monoclinic MnPtSe3 [C2/m, monoclinic] by r2SCAN+rVV10 -> net magnetization 0.00 μB per atom
tetragonal Na6PdI8 [I4/mmm, tetragonal] by r2SCAN+rVV10 -> average volume per atom 33.3 Å³/atom
Hf2GeO6 [C2/c] by DFT (PBE) -> calculated direct band gap 3.77 eV
tetragonal LiYSiO4 [I-4, tetragonal] by HSE06 hybrid DFT -> net magnetization 0.00 μB per atom
orthorhombic RhIrO4 [Cmmm, orthorhombic] by r2SCAN meta-GGA (remark: the magnetic order is undecided) -> net magnetization 0.07 μB per atom
trigonal CsCaAu3Bi2 [P-3m1, trigonal] by r2SCAN+rVV10 -> formation energy -0.30 eV per atom
Ba3FeRuO7 [I4mm], double counting: following, kelvin: 600 by PBEsol+DMFT at 600 K, paramagnetic -> calculated paramagnetic-phase band gap from dynamical mean-field theory 0.0 eV, largest long-time local moment (z component, paramagnetic DMFT) 4.4 μ_B, max. local √⟨m_z²⟩ (DMFT) 4.43 μ_B
hexagonal PrAg4Zn [P63mc, hexagonal] by r2SCAN meta-GGA -> average volume per atom 19.5 Å³/atom
KCuP2S6 [P1] by HSE06 hybrid DFT -> calculated VBM–CBM gap 2.86 eV
CsCl-type HfPt by DFT (PBE) -> density ρ 16.73 g/cm3, signed distance to the hull of all other phases (positive above) 167 meV per atom, energy of cohesion 6.92 eV per atom, density of states at the Fermi level 0.78 per eV per atom
tetragonal CsTlAgF6 [I-4m2, tetragonal] by r2SCAN meta-GGA -> maximum on-site magnetic moment 0.54 μ_B, net magnetization 0.00 T, energetic preference for ferromagnetism over the lowest-lying alternative ordering -16 meV per magnetic atom
orthorhombic LaN [Cmcm, orthorhombic] by DFT (PBE) -> formation energy -1.15 eV per atom [measured: LaN (cubic, Fm-3m): formation enthalpy = -299.2 kJ/mol (298 K)]
orthorhombic LiAlS2 [Pna21, orthorhombic] by r2SCAN meta-GGA -> ε∞ (r2SCAN) 4.01
tetragonal SrCu2Si2 [I4/mmm, tetragonal] by DFT (PBE) -> density ρ 5.13 g/cm3, signed distance to the hull of all other phases (positive above) -53 meV per atom, energy of cohesion 3.92 eV per atom, density of states at the Fermi level 0.33 per eV per atom
monoclinic Hg2TeI2 [Cc, monoclinic] by HSE06 hybrid DFT -> calculated direct band gap 2.24 eV, density ρ 6.31 g/cm3, signed distance to the hull of all other phases (positive above) 9 meV per atom
hexagonal Lu3AuSiS7 [P63, hexagonal] by r2SCANh -> net magnetization 0.00 μB per atom
BaCa(CO3)2 [R3m] by r2SCAN meta-GGA -> density ρ 3.71 g/cm3, signed distance to the hull of all other phases (positive above) 60 meV per atom, energy of cohesion 6.02 eV per atom [measured: BaCa(CO3)2 (alstonite): density = 3.71 g/cm³]
orthorhombic NaLi2F3 [Cmc21, orthorhombic] by r2SCAN meta-GGA -> ε∞ (r2SCAN) 1.78
cubic Cs2SnF6 [Fm-3m, cubic] by HSE06 hybrid DFT -> calculated VBM–CBM gap 8.16 eV
hexagonal LiSrSb [P63/mmc, hexagonal] by r2SCAN+rVV10 -> density ρ 4.31 g/cm3, energy of cohesion 3.25 eV per atom
CaGa2S4 [I-4] by r2SCAN+rVV10 -> average volume per atom 22.6 Å³/atom [measured: CaGa2S4 (P21/c): volume = 22.55 Å³/atom (270 K, diffraction)]
tetragonal Li18Ge4O17 [I-4, tetragonal] by r2SCAN meta-GGA -> net magnetization 0.00 μB per atom
monoclinic Lu2Mo3O12 [C2/c, monoclinic] by r2SCAN meta-GGA -> average volume per atom 12.9 Å³/atom
monoclinic CuCo2F6 [C2/m, monoclinic] by r2SCAN+U -> formation energy -2.14 eV per atom